{"compound": "UO", "space_group": "Fm-3m", "method": "HSEsol", "ΔE_f [eV atom⁻¹]": -2.64}
{"compound": "cubic Mg-Pb compound Mg2Pb", "space_group": "Fm-3m", "method": "r2SCAN+rVV10", "ΔE_f [eV atom⁻¹]": -0.16, "measured": "formation enthalpy = -52.7 kJ/mol, or -0.182 eV/atom (fluorite, 298 K)"}
{"compound": "Fe2SiO4", "space_group": "Pnma", "method": "r2SCANh", "ΔE_f [eV atom⁻¹]": -2.18, "measured": "formation enthalpy = -1479.9 kJ/mol, or -2.1912 eV/atom (fayalite, 298 K)"}
{"compound": "hexagonal La2O2S", "method": "revPBE", "ΔE_f [eV atom⁻¹]": -3.04, "measured": "formation enthalpy = -1724 kJ/mol (powder, average of compiled experimental values)"}
{"compound": "BiAgCs2Cl6 double perovskite", "space_group": "Fm-3m", "method": "r2SCANh", "ΔE_f [eV atom⁻¹]": -1.60}
{"compound": "orthorhombic CaCl2", "space_group": "Pnnm", "method": "GGA-PBE", "ΔE_f [eV atom⁻¹]": -2.44, "measured": "formation enthalpy = -795.7 kJ/mol, or -2.749 eV/atom (298 K, experimental value from the JANAF tables)"}
{"compound": "MgNb2O6", "space_group": "Pbcn", "method": "BLYP", "ΔE_f [eV atom⁻¹]": -2.90, "measured": "formation enthalpy = -2576 kJ/mol (powder, DSC heat of reaction of MgO with Nb2O5)"}
{"compound": "hexagonal Lu-In compound Lu5In3", "space_group": "P63/mcm", "method": "MS2", "ΔE_f [eV atom⁻¹]": -0.36}
{"compound": "wurtz-stannite CdCu2SiS4", "method": "r2SCAN+rVV10", "ΔE_f [eV atom⁻¹]": -0.64}
{"compound": "olivine-type Cd2GeO4", "space_group": "Pnma", "method": "GGA-PBE", "ΔE_f [eV atom⁻¹]": -1.36}
{"compound": "C40 NbSi2", "method": "r²SCAN", "ΔE_f [eV atom⁻¹]": -0.53, "measured": "formation enthalpy = -138.1 kJ/mol (hexagonal, 298 K)"}
{"compound": "tetragonal Ta5Si3", "method": "r2SCAN+D4", "ΔE_f [eV atom⁻¹]": -0.69, "measured": "formation enthalpy = -334.9 kJ/mol"}
{"compound": "Magnéli phase V5O9", "method": "GGA-PBE", "ΔE_f [eV atom⁻¹]": -2.34, "measured": "formation enthalpy = -3393 kJ/mol (powder, 298.15 K, combustion calorimetry)"}
{"compound": "orthorhombic iridium germanide (IrGe)", "space_group": "Pnma", "method": "DFT-LDA", "ΔE_f [eV atom⁻¹]": -0.33, "measured": "formation enthalpy = -66.21 kJ/mol, or -0.3431 eV/atom (direct synthesis calorimetry)"}
{"compound": "rhombohedral CsIO3", "space_group": "R3m", "method": "r2SCAN+D3", "ΔE_f [eV atom⁻¹]": -1.06, "measured": "CsIO3 (phase not stated): formation enthalpy = -525.9 kJ/mol (298 K)"}
{"compound": "3R-ZrCl2", "space_group": "R3m", "method": "MACE-MPA-0 (a learned potential that was trained on PBE), at its own relaxed structure and not DFT's", "ΔE_f [eV atom⁻¹]": -1.66, "measured": "ZrCl2 (phase not stated): formation enthalpy = -120 kcal/mol (single crystal, 298.15 K)"}
{"compound": "CsCuZrS3", "space_group": "Cmcm", "method": "HSEsol", "ΔE_f [eV atom⁻¹]": -1.49}
{"compound": "monoclinic BaN6", "space_group": "P21/m", "method": "r²SCAN", "ΔE_f [eV atom⁻¹]": -0.23, "measured": "formation enthalpy = -22.26 kJ/mol, or -0.03296 eV/atom (thermochemical measurement)"}
{"compound": "Rb2CuCl4", "space_group": "Cmce", "method": "r2SCAN+rVV10", "ΔE_f [eV atom⁻¹]": -1.69}
{"compound": "trigonal strontium manganese arsenide (SrMn2As2)", "space_group": "P-3m1", "method": "r2SCANh", "ΔE_f [eV atom⁻¹]": -1.01}
{"compound": "tetragonal Hf-Au compound Hf2Au", "space_group": "I4/mmm", "method": "r2SCANh", "ΔE_f [eV atom⁻¹]": -0.47}
{"compound": "tetragonal FeTe", "method": "B3LYP", "ΔE_f [eV atom⁻¹]": -0.34}
{"compound": "ceria (CeO2)", "method": "B3LYP", "ΔE_f [eV atom⁻¹]": -3.62, "measured": "formation enthalpy = -1089 kJ/mol (fluorite, 298 K)"}
{"compound": "orthorhombic Ca-Zn compound CaZn2", "space_group": "Imma", "method": "vdW-DF3-opt2", "ΔE_f [eV atom⁻¹]": -0.34, "measured": "formation enthalpy = -22.5 kcal/mol (298 K)"}
{"compound": "cubic zirconium boride (ZrB12)", "space_group": "Fm-3m", "method": "GGA-PBE", "ΔE_f [eV atom⁻¹]": -0.22}
{"compound": "orthorhombic TaBiO4", "method": "rev-vdW-DF2", "ΔE_f [eV atom⁻¹]": -2.37}
{"compound": "orthorhombic IrSi", "method": "r²SCAN", "ΔE_f [eV atom⁻¹]": -0.73, "measured": "formation enthalpy = -129 kJ/mol"}
{"compound": "hexagonal scandium germanide (Sc5Ge3)", "space_group": "P63/mcm", "method": "PET-OMATPES (a learned potential that was trained on r2SCAN), at its own relaxed structure and not DFT's", "ΔE_f [eV atom⁻¹]": -0.92}
{"compound": "Ba6Al4(B6O13)(B6O14)(BO3)2", "space_group": "P-1", "method": "HSE", "ΔE_f [eV atom⁻¹]": -2.87}
{"compound": "pyrite-type OsTe2", "method": "HSE", "ΔE_f [eV atom⁻¹]": -0.26}
{"compound": "lorándite TlAsS2", "method": "GGA-PBE", "ΔE_f [eV atom⁻¹]": -0.27}
{"compound": "Mn3Ta2O8", "space_group": "I41/a", "method": "rVV10", "ΔE_f [eV atom⁻¹]": -2.33}